| formula | symmetry | system | theory | remark | result | measured |
|---|---|---|---|---|---|---|
| cadmium telluride | Fm-3m, #225 | constrained to the MnTe lattice | PBEsol | without LO-TO splitting | highest Γ-point phonon frequency 160 cm^-1 | unstrained CdTe (F-43m): highest zone-centre phonon 141 cm⁻¹ (Raman scattering) |
| LaO | Fm-3m | on the lattice of SmO | RPBE | - | electronic DOS in a window of about ±0.2 eV centered on the Fermi energy 0.379 states/eV per atom; Fermi velocity averaged over the Fermi surface 9.085 10⁵ m/s | - |
| zinc blende titanium carbide | F-43m, #216 | - | PET-OMAD-S (machine-learned potential) | - | bulk modulus B0 163 GPa | TiC (Fm-3m): bulk modulus 241 GPa (single crystal, 298 K) |
| spinel O4Sc2Zn | - | - | PBE | without LO-TO splitting | highest Γ-point phonon frequency 603 cm^-1 | - |
| lithium gallate | I4_1/amd, #141 | - | PBEsol | - | conduction-band effective mass 0.34 m₀ | - |
| Au5Sr | P6/mmm, #191 | ε_[0001] = -0.75%, uniaxial | LDA | - | lowest zone-centre optic mode frequency (negative when imaginary) 37.04 cm^-1 | - |
| RhRu4 | R-3m | - | PBEsol | - | crystallographic density Dx 12.58 g/cm^3; ⟨dNN⟩ 2.638 angstrom; unit-cell edge length a 2.665 angstrom; unit cell dimension c 32.67 angstrom; avg. NN distance at the Ru site (12 neighbors) 2.662 angstrom | - |
| AgBO2 | P21/c | - | PBEsol | doubtful | hole effective mass (harmonic mean over directions) 3.509 m₀ | - |
| ordered Sn0.1Ge0.9 | Imm2, #44 | - | PET-MAD-S 1.6 (machine-learned potential) | - | formation energy per atom 0.0 eV/atom | - |
| Cu2InO4Sc | P-3m1, #164 | under biaxial strain of +1.5% in the (0001) plane | HSE06 | - | computed minimum vertical band gap 2.993 eV | - |
| HfN3NbTi | Imm2, #44 | - | PBEsol | - | electronic DOS in a window of about ±0.2 eV centered on the Fermi energy 0.363 states/eV per atom | - |
| Hf3P2S3 | P-62m | - | MACE-MPA-0 (machine-learned potential) | - | C44 4.95 GPa; Poisson's ratio (Voigt–Reuss–Hill average) 0.381 | - |
| InGaN2 | P-4m2 | - | LDA | - | bulk modulus B0 161 GPa | - |
| Al2NP | R3m, #160 | under biaxial strain of -2.4% in the (0001) plane | PBEsol | - | lowest zone-centre optic mode frequency (negative when imaginary) 144.4 cm^-1 | - |
| Al2Sn | Immm, #71 | at a pressure of 4 GPa | rSCAN | - | electronic DOS in a window of about ±0.2 eV centered on the Fermi energy 0.407 states/eV per atom; Fermi velocity averaged over the Fermi surface 15.25 10⁵ m/s | - |
| CoMg2 | P-3m1, #164 | - | PBE | - | crystallographic density Dx 3.469 g/cm^3; ⟨dNN⟩ 2.654 angstrom; unit-cell edge length a 2.951 angstrom; unit cell dimension c 6.829 angstrom; avg. NN distance at the Mg site (3 neighbors) 2.654 angstrom | - |